Simulation summary

Task: estimate the r2SCAN+SOC result for Pt substituting for Pd (Pt_Pd) in hexagonal LaPdP (space group P63/mmc) (1 in every 8 substituted).
Answer: substitutional energy -0.2 eV

Task: estimate the r2SCAN meta-GGA result for the (110) surface plane of cubic ordered CoGa0.5Al0.5 (space group Fm-3m) (thickness t = 4.0 Å).
Answer: density of states within about 0.2 eV of the Fermi energy 0.675 states/eV per atom, degree of spin polarisation around EF -40.75 % and largest single-site spin moment (m_max) 1.417 Bohr magnetons

Q: What does r2SCAN meta-GGA give for the (11-20) surface plane of hexagonal ScAgGe (space group P-6m2) (thickness t = 8.6 Å)?
A: The surface energy σ is 1.3 J/m².

Task: estimate the HSE06@PBE result for the (010) surface of SnSiO4 (space group Cmmm) (6.4 Å film).
Answer: theoretical band-gap energy 3.5 eV

Task: estimate the r2SCAN meta-GGA result for tetragonal LiMnPt2Sn2 (space group P-4m2).
Answer: cell volume per atom 20 Å^3/atom

Task: estimate the BEEF-vdW result for trigonal K3ZrNb2O9 (space group P-3m1).
Answer: density of states within about 0.4 eV of the Fermi energy 0.409 states/eV per atom

Q: What does r2SCAN meta-GGA give for K4HgP2 (space group R-3m)?
A: The lattice constant a is 5.654 Å, the lattice parameter c is 27.13 Å, the density is 2.778 g/cm^3, the average distance from each atom to its closest neighbor is 2.913 Å and the min. internuclear distance is 2.395 Å.
In experiments on K4HgP2 (R-3m), a = 5.671, c = 26.977 Å (diffraction).

Q: What does HSE12s give for the (010) surface plane of orthorhombic CaYRhGa (space group Amm2) (thickness t = 8.1 Å) (remark: doubtful: it includes the strain energy of another functional's geometry)?
A: The surface energy σ is 0.9 J/m².